DFT results

We ran r2SCAN on HgMgS₄Zn₂ (#121) and found that its volume is 21.8 Å³/atom. When FeHf₅S₆ (#162) is calculated with PBEsol (remark: not the ground state), the volume is 16.2 Å³/atom. When Al₂O₁₁Sn₄ (#2) is calculated with rVV10, the volume is 13.0 Å³/atom. When ordered ScTe₀.₅Se₀.₅ (#187) is calculated with PET-OMat-S (machine-learned potential), the volume is 23.2 Å³/atom. We ran PBEsol on GeHfO4 (C2221) and found that its volume is 25.2 Å³/atom. In the lab, GeHfO4 (I41/a) shows a volume of 10.34 Å³/atom (diffraction). We ran SCAN+rVV10 on Ni₃Zn (#123) and found that its volume is 10.8 Å³/atom. When Ga₂Mg₃O₆ (#160) (-2.4% biaxial strain parallel to (0001)) is calculated with r2SCAN, the volume is 10.7 Å³/atom. When Au₂Cu₂Sn (#107) is calculated with HSE06, the volume is 16.7 Å³/atom. When SiZn₂ (#71) is calculated with HISS, the volume is 15.3 Å³/atom. When TiRu4Zn2Ge (P4/mmm) is calculated with r2SCAN, the volume is 13.6 Å³/atom. We ran r2SCAN+D4 on Al₃AsGaP₃ (#25) and found that its volume is 20.8 Å³/atom. We ran PBEsol on Ca₂MnO₆Se (#87) (remark: not the ground state) and found that its volume is 11.0 Å³/atom. We ran optPBE-vdW on Cu₂Rh (#227) and found that its volume is 12.9 Å³/atom. When HfN₄Ti₂V (#65) is calculated with PBEsol, the volume is 9.6 Å³/atom. We ran vdW-DF3-opt2 on S₂Sn₃Te₄ (#156) and found that its volume is 27.8 Å³/atom. When LiMgPdSn (#216) is calculated with PET-OMAD-S (machine-learned potential), the volume is 16.6 Å³/atom. In experiments on it, the volume is 16.54 Å³/atom (diffraction). When orthorhombic BaSi2 (Pnma) is calculated with r2SCAN, the volume is 29.5 Å³/atom. In the lab, it shows a volume of 29.03 Å³/atom (diffraction). When Ag₂InSb₂Sn (#160) is calculated with HSEsol, the volume is 24.8 Å³/atom. When In4P2AsSb (P3m1) is calculated with LDA, the volume is 27.7 Å³/atom. When Ge₃Si₂Sn (#156) is calculated with AM05, the volume is 23.9 Å³/atom. When Ga2AlP3 (I-4m2) (+1.5% biaxial strain in the (001) plane) is calculated with PBEsol, the volume is 20.5 Å³/atom. We ran SevenNet-0+D3(BJ) (machine-learned potential) on CsNdO₂ (#166) (under 2 GPa pressure) and found that its volume is 19.6 Å³/atom. When CsNdO2 (P63/mmc) at ambient pressure is measured, the volume is 20.03 Å³/atom (diffraction). When MgHgZnCdTe4 (Cm) is calculated with r2SCAN, the volume is 33.2 Å³/atom. We ran PBEsol on Ba₂Cu₃S₅ (#65) (+3% biaxial strain parallel to (001)) and found that its volume is 24.0 Å³/atom. When F₆LiNaPd (#149) is calculated with r2SCAN, the volume is 12.4 Å³/atom. We ran LDA on Ga₃Ge₂RuSc₃ (#189) and found that its volume is 16.5 Å³/atom. When Au₅Pt (#12) (under 4 GPa pressure) is calculated with PBEsol, the volume is 16.3 Å³/atom. When BaO₉Sr₂W₂ (#160) is calculated with LDA, the volume is 12.8 Å³/atom. When AlCuGaZr (#47) is calculated with PBEsol, the volume is 15.8 Å³/atom. We ran PBEsol on Ga₂PtV (#123) and found that its volume is 14.1 Å³/atom. We ran MACE-MPA-0 (machine-learned potential) on tantalum mononitride (TaN) (#221) and found that its volume is 12.7 Å³/atom. Experiment gives TaN (P6/mmm) a volume of 11.28 Å³/atom (diffraction). We ran rev-vdW-DF2 on monteponite (cadmium(II) oxide) (-2.25% biaxial strain parallel to (110)) and found that its volume is 13.2 Å³/atom. Experimentally, unstrained CdO (Fm-3m) has a volume of 12.94 Å³/atom (diffraction).